We ran GGA-PBE on Sc2Ta3C5 (C2/m) and found that its B_0 is 258 GPa.
We ran r²SCAN on Gd2B3 (Cmcm) and found that its site magnetic moment (max.) is 7.20 μ_B, its net magnetization is 2.36 T, its abs(P(E_F)) is 21 % and its energy gain of the FM state over the most stable alternative spin configuration is 0.0 meV per magnetic atom.
We ran r²SCAN+rVV10 on EuSe2 (Fddd) and found that its magnetic moment per atom is 2.22 Bohr magnetons per atom. Experiment gives EuSe2 (tetragonal, I4/mcm) a saturation moment per atom of 2.333 μB (single crystal, in a saturating field, 2 K, isothermal magnetisation).
When ordered La2IBr0.5Cl1.5 (Cm) is calculated with HSEsol, the calculated band gap E_g is 0.69 eV.